crystal & symmetry & system & method & theoretical smallest direct gap [eV] & experimental value \\
\hline
Ga4Se3S & P3m1 & -1.5% biaxial strain in the (0001) plane & DFT (LDA) & 1.097 & - \\
Pb3SnTi2O9 & Cmm2 & - & DFT-HSE06 & 3.507 & - \\
YScAlN$_{3}$ & Cm & +1% uniaxial strain along [010] & DFT-HSE06 & 2.000 & - \\
WSSe & P-3m1 & - & LAK & 1.903 & WSSe (alloy, P63/mmc): optical gap = 1.77 eV (1 layer, micro-photoluminescence peak) \\